Calculated properties

With GGA-PBE, we obtain for lead hafnium titanium oxide (Pb2HfTiO6) (space group P4mm, #99) (started as P4mm) a V/N of 14 A^3/atom.
With HSE06@PBE, we obtain for platinum hydride (PtH4) (space group I41md, #109) (+2% biaxial strain in the (001) plane) a calculated minimum direct energy gap of 3.647 eV.
Calculations on intermetallic Ni3Au3Sn2 (space group Pm, #6) (on the lattice of Ni3Cu3Sn2) with LAK yield a D(E) averaged from about 0.2 eV below to about 0.2 eV above EF of 0.447 states/eV per atom.
Calculations on ZnCdGaSc3O8 (space group R3m) (on the lattice of ZnCdGaAl3O8) with PBE0+D3(BJ)-ATM yield a calculated minimum direct energy gap of 6.082 eV.
With GGA-PBEsol, we obtain for yttrium scandium gallium nitride (Y2ScGaN4) (space group R-3m, #166) a harmonic mean of the directional hole effective masses of 0.563 m₀.
Calculations on a two-dimensional structure of vanadyl molybdate (VMoO5) with GGA-PBEsol yield a vacuum work function of 5.4 eV.
Calculations on hcp hafnium with LDA yield a D(E) averaged from about 0.2 eV below to about 0.2 eV above EF of 0.821 states/eV per atom and a mean carrier speed at the Fermi energy of 3.850 10⁵ m/s.
With GLLB-SC, we obtain for Zn3SSe2 (space group P3m1, #156) a CBM effective mass of 0.15 m₀.
With GGA-PBEsol, we obtain for yttrium indium aluminum nitride (Y3In4AlN8) (space group C222, #21) (+3% uniaxial strain along [100]) a calculated VBM–CBM gap of 0.9 eV.
With GGA-PBEsol, we obtain for lanthanum yttrium scandium oxide (LaYSc2O6) (space group P4/mmm, #123) (on the lattice of LaYAl2O6) a calculated minimum direct energy gap of 2.272 eV.
With GGA-PBEsol, we obtain for GeSi7 (space group P-43m, #215) a calculated minimum direct energy gap of 0.278 eV.
Calculations on CaTiO2Se (space group P3m1, #156) with GGA-PBE yield a C13 of 69.20 GPa, a C33 of 163.3 GPa, a C44 of 59.47 GPa, a νH of 0.331, an isotropic aggregate VP of 5.887 km s⁻¹ and a polycrystalline shear wave velocity of 2.961 km s⁻¹.
Calculations on cubic barium zirconate (space group Pm-3m, #221) with r²SCAN yield a V/N of 15 A^3/atom. As measured, it has a volume of 14.73 Å³/atom (diffraction).
Calculations on zinc tin nitride (ZnSnN2) (space group P-4m2, #115) with PBE+D3 yield a B0 of 128 GPa.
Calculations on lead metastannate (PbSnO3) (space group Amm2, #38) (-3% uniaxial strain along [001]) with rVV10 yield a calculated minimum direct energy gap of 2.071 eV. In experiments on unstrained PbSnO3 (Fd-3m), the band gap is 2.8 eV (powder, UV-vis diffuse reflectance).
With LDA, we obtain for Cd8Se3Te5 (space group Pm) (Pm order with 46% unlike pairs) a ΔHf of -0.4 eV/atom.
Calculations on WC-type niobium nitride (space group P-6m2, #187) with r²SCAN (remark: without LO-TO splitting) yield a highest-frequency Γ mode without LO–TO splitting of 534 cm-1.
Calculations on intermetallic TiCu (space group R-3m, #166) with EAM (force field) (remark: doubtful: it relaxed to a cell whose proportions differ from the given one's by over 8%; without LO-TO splitting) yield a highest-frequency Γ mode without LO–TO splitting of 284 cm-1.
Calculations on Al2GaP2As (space group P3m1, #156) with MACE-MPA-0 (machine-learned potential) yield a V/N of 22 A^3/atom.
With r²SCAN, we obtain for indium aluminum phosphide (InAlP2) (space group P3m1, #156) a harmonic mean of the directional hole effective masses of 0.337 m₀, an isotropic shear modulus μ (Hill approximation) of 41.24 GPa, an isotropic Young's modulus in the Voigt–Reuss–Hill (VRH) scheme of 105.3 GPa, a C11 of 137.1 GPa and a C12 of 54.27 GPa.
With GGA-PBEsol, we obtain for Zn8S5Se3 (space group P3m1) (+3% biaxial strain in the (0001) plane) a lattice constant a of 3.977 Å, a lattice constant c of 24.81 Å, a mass density of 4.497 g/cm^3, a mean distance to the closest neighbouring atom of 2.364 Å, a distance from sulfur to the closest atom in its first coordination shell of 2.322 Å and a longest S bond length in the first coordination shell of 2.393 Å.
Calculations on NiPt (space group P3m1) (+1.6% biaxial strain in the (11-20) plane, other dimensions held) with GGA-PBE yield a calculated VBM–CBM gap of 0.0 eV. Measurements on unstrained Pt0.5Ni0.5 (alloy, disordered fcc, Fm-3m) find a band gap of 0 eV (a metal, no gap).
Calculations on zinc-blende gallium phosphide (space group F-43m, #216) with PW91 yield a V/N of 21 A^3/atom. In the lab, it shows a volume of 20.24 Å³/atom (diffraction).
Calculations on AuAg12In3 (space group Pmmm) (+0.8% uniaxial strain along [010]) with r²SCAN yield a D(E) averaged from about 0.4 eV below to about 0.4 eV above EF of 0.278 states/eV per atom, a strain energy of 0.265 meV per atom and a longitudinal stress in uniaxial tension (+) or compression (−) of 0.647 GPa.
With TPSS, we obtain for hafnium zirconium sulfide (Hf3ZrS8) (space group P-4m2, #115) a CBM effective mass of 0.49 m₀.
With PET-OMAD-S (machine-learned potential), we obtain for tantalum molybdenum nitride (TaMo3N4) (space group P2/m, #10) a B0 of 340 GPa.
With SevenNet-l3i5 (machine-learned potential), we obtain for Sr2BiTaO6 (space group P4/mmm) (at 12 GPa) a V/N of 14 A^3/atom.
With r²SCAN, we obtain for GeSi3C3Sn (space group P3m1, #156) (remark: doubtful: it includes the strain energy of another functional's geometry) a ΔHf of 0.0 eV/atom.
Calculations on Pt2TeSe3 (space group P2/m) (+1% biaxial strain in the (001) plane) with PBE+D3(BJ) yield a V/N of 21 A^3/atom.
Calculations on tetragonal bismuth ferrite (+3% biaxial strain in the (001) plane) with rev-vdW-DF2 yield a highest spin magnetic moment among all atomic sites of 3.677 Bohr magnetons, a strain energy of 13.11 meV per atom and a ⟨σ∥⟩ (tension positive) of 5.130 GPa. Measurements on unstrained BiFeO3 (R3c) find an ordered moment of 3.75 μB (for Fe).
With GGA-PBEsol, we obtain for olivine-type magnesium thioaluminate a lattice constant a of 12.48 Å, a cell parameter along the b axis of 7.194 Å, a lattice constant c of 5.909 Å, a mass density of 2.585 g/cm^3, a mean distance to the closest neighbouring atom of 2.317 Å and a distance from sulfur to the closest atom in its first coordination shell of 2.237 Å. When it is measured, a = 12.511, b = 7.22, c = 5.921 Å (diffraction, on the paper's own axes).
With GGA-PBE, we obtain for Zn2SnGeO6 (space group R3, #146) (+3% biaxial strain in the (0001) plane, other dimensions held) a ⟨σ∥⟩ (tension positive) of 11.97 GPa.